DFT results

According to Tersoff (force field), ordered Ge0.25Si0.75 (#160) (+3% isotropic strain within the (0001) plane) has an energy relative to the unstrained cell of 22.93 meV/atom and a mean in-plane stress, positive in tension of 5.683 GPa.

At the GFN1-xTB (tight binding) level, C6NbSi5 (#156) shows a density of states within about 0.4 eV of the Fermi level of 0.306 states/eV per atom.

At the PET-MAD-S 1.6 (machine-learned potential) level, CdCuS2 (#156) shows a volume of 21.0 Å³/atom.

At the DFT (PBEsol) level, MnS (#194) (constrained to the NiS lattice) shows a mean distance to the nearest neighbour of 2.341 Å and a mean distance from the Mn site to its 8 nearest neighbours of 2.391 Å.

At the DFT (PBEsol) level, GeO8Ti3 (#143) (remark: doubtful) shows an energy of formation of -2.71 eV/atom.

According to GFN1-xTB (tight binding), ordered Ge0.125Si0.875 (#146) (+1.6% isotropic strain within the (0001) plane) has a volume of 20.9 Å³/atom.

Experimentally, O4VY (I41/amd) has a volume of 13.28 Å³/atom (diffraction). According to PET-MAD-S 1.6 (machine-learned potential), scheelite-type O4VY has a volume of 11.8 Å³/atom.

According to DFT (LDA), ordered Sn0.5Si1.5GeC (#156) (+2% isotropic strain within the (0001) plane) has a lattice constant a of 3.638 Å, a lattice constant c of 23.77 Å, a density of 4.537 g/cm³, a mean distance to the nearest neighbour of 2.078 Å, a shortest distance from Ge to its first shell of neighbours of 2.297 Å and a longest distance from Ge to its first shell of neighbours of 2.385 Å.